(1 0 0)-oriented tetragonal Ni3GeSe4 surface (I-42m), 8.1 Å film by DFT-r2SCAN => surface energy γ 0.69 J m-2
TaNb2Si2 (P4/mbm), (100) surface, 6.7 Å film by MS-B86bl => E_vac − E_F 4.14 eV
(10-10)-oriented hexagonal LaCuIn surface (P-62m), 19.3 Å film by DFT-PBEsol => computed band gap 0.00 eV
(1 1 0)-oriented elpasolite-type Cs2NaAlF6 surface, 9.1 Å film by PBEsol+D3 (remark: doubtful: it includes the strain energy of another functional's geometry) => surface energy γ 0.61 J m-2
(10-10)-oriented rhombohedral Rh3Cu surface (R-3m), 7.7 Å film by DFT-PBEsol => density of states N(E) averaged over approximately E_F ± 0.2 eV 1.478 states/eV per atom
monoclinic La2Sn5 (P2/m), K substituting for La (12-fold site), 1 in 8 by DFT-HSE06 => density of states N(E) averaged over approximately E_F ± 0.4 eV 0.400 states/eV per atom
ScPdGa (P-62m) by DFT-r2SCAN => density of states N(E) averaged over approximately E_F ± 0.2 eV 0.621 states/eV per atom
MgLaAgSi2 (I-4m2), (100) surface, 8.5 Å film by r2SCAN+SOC => surface energy γ 1.28 J m-2
Y2Sc2Sb3Te (Cmmm) by LDA (VWN) => density of states N(E) averaged over approximately E_F ± 0.4 eV 0.379 states/eV per atom
orthorhombic ordered Cd0.8Zn0.2S (Imm2) by PET-OMAD-S (machine-learned potential) => wavenumber of the lowest-lying optical phonon at the Brillouin zone centre (negative if imaginary) 41.80 1/cm
(11-20)-oriented trigonal CdGeTeO6 surface (P312), 10.1 Å film by HISS => computed E_g^dir 3.357 eV
MgC2 (P42/mnm), Be substituting for Mg, 6.25% Be by DD-r2SCANH (remark: doubtful: the cell's symmetry or starting geometry may have kept it from a lower structure) => computed maximum bandgap in the neighbourhood of the Fermi energy 4.726 eV, computed E_gap (HOMO-LUMO) 4.726 eV
(0 0 1)-oriented orthorhombic BaAg2HfSe4 surface (I222), 12.8 Å film by SCAN => E_vac − E_CBM 3.75 eV
rhombohedral Ca2PtAl3 (R-3m) by HSE12s => density of states N(E) averaged over approximately E_F ± 0.4 eV 0.378 states/eV per atom, Hill-averaged shear modulus G_H 54.68 GPa, aggregate Young's modulus Y (VRH) 133.2 GPa, single-crystal elastic constant C11 148.5 GPa, single-crystal elastic constant C12 41.33 GPa, single-crystal elastic constant C13 40.97 GPa
Rh2CoSe6, thin (100)-oriented layer, about 9 Å thick (on the ordered crystal's own axes), with S for the outermost Se by DFT-HSE06 => computed band gap 0.00 eV
hexagonal Mo2S2SeTe (P-6m2), neutral Te on the S site (site 1 of 2), 36-atom cell, from the pure elements by r2SCAN+D3(BJ) => defect formation energy 1.08 eV
tetragonal ZrNi2In5 (I4/mmm) by DFT-PBEsol (remark: without LO-TO splitting) => ω_max(Γ) 193 1/cm
monoclinic SrCa2Cu3O6 (C2/m) by GAM => V/N 13.1 Å³/atom
orthorhombic Ir2Pt (Cmcm) by vdW-DF => density of states N(E) averaged over approximately E_F ± 0.2 eV 1.203 states/eV per atom
(0 1 0)-oriented monoclinic Cs2BaCd2Se4 surface (C2/m), 8.9 Å film by DFT-HSE06 => VBM depth below vacuum 4.48 eV
AgTl3Te2 (P21/c), neutral Te-on-Ag antisite, 24-atom cell, from the pure elements by DFT-r2SCAN => defect formation energy 0.97 eV
(0 0 1)-oriented tetragonal Ti2GeO6 surface (P42/mnm), 8.8 Å film by DFT-PBEsol => surface energy γ 1.77 J m-2
(1 0 0)-oriented orthorhombic V4NiGa surface (Cmmm), 5.9 Å film by DFT-PBEsol => density of states N(E) averaged over approximately E_F ± 0.2 eV 1.111 states/eV per atom
tetragonal Cs2RuCl2Br4 (I4/mmm) by DFT-r2SCAN => density of states N(E) averaged over approximately E_F ± 0.4 eV 0.347 states/eV per atom, degree of spin polarisation around E_F -96.14 %, maximum atom-resolved spin moment 1.541 μB
(1 1 0)-oriented tetragonal MoPt2Ag surface (P4/mmm), 5.9 Å film by DFT-r2SCAN => density of states N(E) averaged over approximately E_F ± 0.2 eV 0.590 states/eV per atom
monoclinic Ca2IrRhGa (C2) by DFT-HSE06 => computed band gap 0.00 eV
(0 1 0)-oriented monoclinic SrTiO3 surface (P21/m), 7.7 Å film by SCAN => VBM depth below vacuum 5.50 eV [measured: SrTiO3 (cubic perovskite, Pm-3m): ionisation energy 7.5 eV ((001) face, photoelectron spectroscopy)]
monoclinic Zr7C2N5 (C2/m), neutral vacancy on the Zr sublattice (site 4 of 4), 42-atom cell, from the pure elements by DFT-r2SCAN => defect formation energy 7.70 eV
tetragonal Pb2TiSnO6 (P4/mmm) by PBEsol+U => Hill-averaged shear modulus G_H 91.52 GPa, aggregate Young's modulus Y (VRH) 234.2 GPa, single-crystal elastic constant C11 299.9 GPa, single-crystal elastic constant C12 125.3 GPa, single-crystal elastic constant C13 109.7 GPa, single-crystal elastic constant C33 303.9 GPa
(1 1 1)-oriented cubic Na2PdH6 surface (Fm-3m), 12.5 Å film by r2SCAN+rVV10 => surface energy γ 0.29 J m-2
(11-20)-oriented rhombohedral ordered Cs0.2Rb0.8I surface (R-3m), 5.2 Å film by DFT-HSE06 => average nearest-neighbor distance 3.552 Å, slab thickness d between the centres of the outermost atoms 2.631 Å, minimum distance between any two atoms 3.533 Å
(11-20)-oriented hexagonal SrPtZn surface (P-6m2), 6.5 Å film by DFT-PBEsol => density of states N(E) averaged over approximately E_F ± 0.2 eV 0.396 states/eV per atom